DFT results

With DFT (PBEsol), we obtain for a silicon-for-arsenic substitution (site 1 of 2) in orthorhombic Ga4PAs3 [Amm2, no. 38] (-1.5% (001) epitaxial strain, dopant fraction 1/12) a unit-cell parameter a of 3.905 Å, a lattice parameter b of 7.806 Å, a c-axis lattice parameter of 11.36 Å, a doped-site bond distance d_avg, averaged over the 4 nearest neighbours of 2.374 Å and a relative change in volume per atom of 0.128 %.

With DFT (PBE), we obtain for a tantalum-for-hafnium substitution (site 2 of 2) in tetragonal Hf2GeSiO8 [I-4, no. 82] (substituted fraction x = 1/4) a unit-cell parameter a of 4.828 Å, a c-axis lattice parameter of 10.44 Å, a doped-site bond distance d_avg, averaged over the 8 nearest neighbours of 2.180 Å and a relative change in volume per atom of -0.767 %.

With DFT-LDA, we obtain for LuNi2B2C [Fmmm] a unit-cell parameter a of 4.814 Å, a lattice parameter b of 4.818 Å, a c-axis lattice parameter of 10.36 Å, a density ρ of 9.012 g/cc, an average nearest-neighbour interatomic distance of 1.819 Å and an average bond length from Ni to its 4 closest atoms of 2.032 Å.

With DFT (PBE), we obtain for As substituting for Ge (site 3 of 3) in Ge3Si5 [Pm] (8.33% As) a unit-cell parameter a of 6.826 Å, a lattice parameter b of 3.945 Å, a c-axis lattice parameter of 6.817 Å, a doped-site bond distance d_avg, averaged over the 4 nearest neighbours of 2.473 Å and a relative change in volume per atom of -0.162 %.

With DFT (PBEsol), we obtain for a bismuth-for-silicon substitution (site 2 of 2) in hexagonal Pd2Si [P-62m, no. 189] (16.7% Bi doping) a unit-cell parameter a of 6.759 Å, a c-axis lattice parameter of 3.348 Å, a doped-site bond distance d_avg, averaged over the 9 nearest neighbours of 2.686 Å and a relative change in volume per atom of 6.010 %.

Calculations on a tin-for-titanium substitution (site 2 of 2) in orthorhombic ZrTiN2 [Cmmm, no. 65] (25% Sn doping) with r2SCAN meta-GGA yield a unit-cell parameter a of 8.977 Å, a lattice parameter b of 12.73 Å, a c-axis lattice parameter of 3.158 Å, a doped-site bond distance d_avg, averaged over the 6 nearest neighbours of 2.215 Å and a relative change in volume per atom of 3.749 %.

With DFT (PBEsol), we obtain for rhombohedral Bi3AlO6 [R3, no. 146] a unit-cell parameter a of 5.774 Å, a c-axis lattice parameter of 14.53 Å, a density ρ of 8.904 g/cc, an average nearest-neighbour interatomic distance of 2.061 Å and an average bond length from Bi to its 6 closest atoms of 2.390 Å.

Calculations on InN with DFT (PBEsol) yield a unit-cell parameter a of 3.531 Å, a c-axis lattice parameter of 5.703 Å, a density ρ of 6.947 g/cc, an average nearest-neighbour interatomic distance of 2.152 Å and a minimum nearest-neighbour distance of 2.152 Å. In experiments on it, a = 3.53, c = 5.7 Å (wurtzite, powder X-ray diffraction) and the density is 6.88 g/cm³.

Calculations on hexagonal ThRu3B2 [P6/mmm, no. 191] with r2SCAN meta-GGA yield a unit-cell parameter a of 5.516 Å and a c-axis lattice parameter of 3.074 Å. Measurements on it find a = 5.528 Å (hexagonal CeCo3B2 type).

With PBE+D3(BJ), we obtain for hexagonal TaTiSe4 [P-6m2, no. 187] a unit-cell parameter a of 3.435 Å and a c-axis lattice parameter of 12.12 Å.

Calculations on a silicon-for-bismuth substitution (4-fold site) in orthorhombic CaBi2O4 [Imma, no. 74] (substituted fraction x = 1/8) with r2SCAN meta-GGA yield a unit-cell parameter a of 6.606 Å, a lattice parameter b of 7.110 Å, a c-axis lattice parameter of 9.653 Å, a doped-site bond distance d_avg, averaged over the 4 nearest neighbours of 1.677 Å and a relative change in volume per atom of -5.025 %.

Calculations on a tungsten-for-molybdenum substitution (site 1 of 2) in hexagonal MoN [P6_3/mmc, no. 194] (substituted fraction x = 1/16) with DFT (PBE) yield a unit-cell parameter a of 2.862 Å, a c-axis lattice parameter of 11.41 Å, a doped-site bond distance d_avg, averaged over the 6 nearest neighbours of 2.135 Å and a relative change in volume per atom of 0.153 %.

With DFT (PBEsol), we obtain for ZrTaC2 [R-3m] a unit-cell parameter a of 3.210 Å, a c-axis lattice parameter of 15.82 Å, a density ρ of 10.45 g/cc, an average nearest-neighbour interatomic distance of 2.254 Å and a minimum nearest-neighbour distance of 2.234 Å.

Calculations on tetragonal Ca2CuO2Cl2 [I4/mmm, no. 139] with DFT-LDA yield a unit-cell parameter a of 3.786 Å, a c-axis lattice parameter of 14.54 Å, a density ρ of 3.930 g/cc, an average nearest-neighbour interatomic distance of 2.276 Å and a minimum nearest-neighbour distance of 1.893 Å. Experimentally, it has a = 3.868, c = 15.032 Å (single crystal, 293 K, single-crystal X-ray diffraction).

With r2SCAN meta-GGA, we obtain for Cd substituting for As in Tl2As2SnS6 [P-3] (1 in 6) a unit-cell parameter a of 6.710 Å, a c-axis lattice parameter of 7.363 Å, a doped-site bond distance d_avg, averaged over the 3 nearest neighbours of 2.535 Å and a relative change in volume per atom of 0.746 %.

With DFT (PBEsol), we obtain for a (010) film of WMoSi4 (about 8 Å thick ({001} on the underlying tetragonal axes)) a unit-cell parameter a of 4.524 Å, a lattice parameter b of 4.526 Å, an average nearest-neighbour interatomic distance of 2.524 Å and a thickness d from the bottommost to the topmost atom of 6.306 Å.

Calculations on pyrite-type RuTe2 with r2SCAN meta-GGA yield a unit-cell parameter a of 6.442 Å. In the lab, it shows a = 6.37 Å (C2 (pyrite type), diffraction).

With PBE+D3(BJ), we obtain for a vanadium-for-chromium substitution in orthorhombic CrO3 [Ama2, no. 40] (12.5% V doping) a unit-cell parameter a of 5.786 Å, a lattice parameter b of 8.521 Å, a c-axis lattice parameter of 4.693 Å, a doped-site bond distance d_avg, averaged over the 4 nearest neighbours of 1.734 Å and a relative change in volume per atom of -0.731 %.

Calculations on a niobium-for-hafnium substitution (site 2 of 2) in orthorhombic Hf3ZrO8 [Amm2, no. 38] (substituted fraction x = 1/6) with DFT (PBEsol) yield a unit-cell parameter a of 3.562 Å, a lattice parameter b of 7.123 Å, a c-axis lattice parameter of 10.22 Å, a doped-site bond distance d_avg, averaged over the 4 nearest neighbours of 2.002 Å and a relative change in volume per atom of -0.519 %.

Calculations on hexagonal AlVC2 [P6_3mc, no. 186] with DFT (PBEsol) yield a unit-cell parameter a of 3.292 Å, a c-axis lattice parameter of 9.822 Å, a density ρ of 3.673 g/cc, an average nearest-neighbour interatomic distance of 1.901 Å and a minimum nearest-neighbour distance of 1.834 Å.

With DFT-LDA, we obtain for an antimony-for-magnesium substitution (4-fold site) in orthorhombic Mg2PtO4 [Imma, no. 74] (substituted fraction x = 1/8) a unit-cell parameter a of 6.008 Å, a lattice parameter b of 6.167 Å, a c-axis lattice parameter of 8.482 Å, a doped-site bond distance d_avg, averaged over the 4 nearest neighbours of 2.101 Å and a relative change in volume per atom of 4.288 %.

With DFT-LDA, we obtain for hexagonal WMo2C3 [P-6m2, no. 187] a unit-cell parameter a of 2.879 Å, a c-axis lattice parameter of 8.398 Å, a density ρ of 11.34 g/cc, an average nearest-neighbour interatomic distance of 2.172 Å and a minimum nearest-neighbour distance of 2.170 Å.

With DFT (PBEsol), we obtain for TiSiGe [F222] a unit-cell parameter a of 4.877 Å, a lattice parameter b of 8.350 Å, a c-axis lattice parameter of 8.620 Å, a density ρ of 5.623 g/cc, an average nearest-neighbour interatomic distance of 2.571 Å and a minimum nearest-neighbour distance of 2.570 Å.

With DFT (PBEsol), we obtain for a titanium-for-indium substitution in rhombohedral InBP2 [R3m, no. 160] (substituted fraction x = 1/7) a unit-cell parameter a of 3.447 Å, a c-axis lattice parameter of 19.47 Å, a doped-site bond distance d_avg, averaged over the 4 nearest neighbours of 2.339 Å and a relative change in volume per atom of -6.554 %.